Compound  Space group  System  Method  Remark  Result  expt.
tantalum disulfide  -  ultrathin sheet  DFT-LDA  -  N(E) within ~0.4 eV of EF 0.465 states/eV per atom  -
Na4CaCS  P-6m2  Cl substituting for S, 1 in 4  DFT (PBEsol)  -  energy of substitution -0.51 eV  -
Ga3AlSbPAs2  No. 6  -  GFN1-xTB (tight binding)  -  bulk modulus B 61 GPa  -
TiSiO4  Cmmm  (100) surface, 15.6 Å film  HSE06 hybrid DFT  -  ionisation energy 8.63 eV  -
zinc sulfide  -  (10-10) slab, thickness ~10 Å, Se replacing the outermost S atoms  HSE06@PBE  -  theoretical energy band gap 2.76 eV  -
PdNiGeSi  Pmn21  (100) surface, 5.2 Å film  DFT (PBE)  -  γ_surf 1.21 J/m2  -
rutile germanium dioxide  -  -  DFT (PBE)  -  theoretical direct band gap 1.137 eV  band gap = 4.68 eV (rutile, 10 K, optical absorption)
HfZrSn2N4Cl4  -  ultrathin sheet  LAK  doubtful  CBM depth below vacuum 5.29 eV  -
CoMg4O5  No. 71  -  DFT-LDA  doubtful: it includes the strain energy of another functional's geometry  formation enthalpy -2.58 eV atom⁻¹  -
Sb4Se3Te3  Pm  sheet, 1 layer  HSE06@PBE  doubtful  ionisation energy 5.54 eV  -
CoCuAl3(11-20) surface  No. 156  film thickness 8.1 Å  DFT (PBEsol)  -  mean nearest-neighbor separation 2.401 angstrom; distance between the top and bottom atomic planes of the slab 6.232 angstrom; minimum nearest-neighbour distance 2.323 angstrom  -
Ta2NbSi6  -  (001) slab, ~13 Å thick ({0001} of the parent hexagonal lattice), outermost Ta replaced by Mo  DFT (PBE)  -  N(E) within ~0.2 eV of EF 0.482 states/eV per atom  -
AlAs  -  (10-10) film, about 14 Å thick, with P for the outermost As  DFT (PBEsol)  -  CBM depth below vacuum 4.00 eV  -
Zn3SSe2  No. 146  -  PBE+D3  doubtful: it includes the strain energy of another functional's geometry  formation enthalpy -0.78 eV atom⁻¹  -
spinel MgRh2O4  -  neutral Vac_{Mg} center, 28-atom simulation cell, with respect to the elemental phases  DFT (PBE)  -  formation enthalpy 4.53 eV  -
hexagonal sodium antimonide  No. 194  Ge_{Sb} center, 1/6 substitution  BLYP+D3(BJ)  -  total spin moment per cell 0.999 Bohr magnetons; highest spin moment of any atom 0.442 Bohr magnetons  -
Pb5SnS3Se3  P1  Br substituting for S (next to 5 Pb and 1 Sn), 1 in 6  MACE-MPA-0 (machine-learned potential)  -  energy of substitution -0.22 eV  -
Hf2GeSiO8  No. 82  neutral Vac_{Hf} center (site 1 of 2), 24-atom simulation cell, with respect to the elemental phases  DFT (PBE)  -  formation enthalpy 16.99 eV  -
Ga6Se3Te2S  -  ultrathin sheet  DFT (PBEsol)  doubtful  ionisation energy 5.58 eV  -
Ta2WSi6(001) surface  No. 21  film thickness 6.5 Å  DFT (PBE)  doubtful: it includes the strain energy of another functional's geometry  γ_surf 2.28 J/m2  -
boron phosphide  No. 194  ultrathin sheet, number of layers: 2  rSCAN  -  ionisation energy 5.43 eV  -
PdSeS(010) surface  No. 14  film thickness 11.5 Å  DFT (PBEsol)  -  γ_surf 0.64 J/m2  -
Na3BiO4  No. 13  -  PBE+D3  doubtful: it includes the strain energy of another functional's geometry  formation enthalpy -1.45 eV atom⁻¹  formation enthalpy = -288 kcal/mol, or -1.56 eV/atom (298 K)
NbWCN(11-20) surface  No. 156  film thickness 5.8 Å  DFT (PBEsol)  -  γ_surf 3.52 J/m2  -